Calculated properties

When CaRbAs (#129) is calculated with r²SCAN+rVV10, the incompressibility is 24 GPa. When ZnRhLiSb (#216) is calculated with r²SCAN, the incompressibility is 111 GPa. When WNb2Ba4O12 (#160) is calculated with r²SCAN, the incompressibility is 118 GPa. We ran r²SCAN on TaNaS2 (#194) and found that its incompressibility is 88 GPa. We ran PBE on CrV4N5 (Amm2) and found that its incompressibility is 338 GPa. When AlGa5V2 (#123) is calculated with r²SCAN, the incompressibility is 131 GPa. When CaTa2B6 (P6/mmm) is calculated with PBE, the incompressibility is 218 GPa. We ran PBE on YIrGa (Pnma) and found that its incompressibility is 123 GPa. When RbNi2AlO6 (P-31m) is calculated with r²SCAN+rVV10, the incompressibility is 76 GPa. We ran r²SCAN on Hf5TaSn2B (Amm2) and found that its incompressibility is 140 GPa. When Fe2UP2 (#139) is calculated with r²SCAN, the incompressibility is 138 GPa. We ran r²SCAN on CuThAsO (#129) and found that its incompressibility is 134 GPa. We ran r²SCAN on W3P2 (#115) and found that its incompressibility is 270 GPa. When CrKTe2 (#166) is calculated with r²SCAN, the incompressibility is 36 GPa. We ran r²SCAN+rVV10 on VSnF8 (#44) and found that its incompressibility is 30 GPa. When BeRe2Si3 (#109) is calculated with r²SCAN, the incompressibility is 253 GPa. We ran PBE on Rh15Sm2 (#166) and found that its incompressibility is 190 GPa. We ran r²SCAN on NiLi2O2 (#164) and found that its incompressibility is 130 GPa. We ran r²SCAN on PbRb2Cl2F4 (#139) and found that its incompressibility is 16 GPa. We ran PBE on indium manganite (#194) and found that its incompressibility is 167 GPa. When Al3GdC3 (#194) is calculated with r²SCAN, the incompressibility is 164 GPa. When PbGeO3 (R-3) is calculated with r²SCAN+rVV10, the incompressibility is 47 GPa. When PbGeO3 (Pm-3m) is measured, the bulk modulus is 196 GPa (powder, Birch-Murnaghan fit to diamond-anvil-cell P-V data). We ran r²SCAN+rVV10 on TlLuZr3S8 (Cm) and found that its incompressibility is 47 GPa. We ran r²SCAN on CoFe3B4 (#25) and found that its incompressibility is 258 GPa.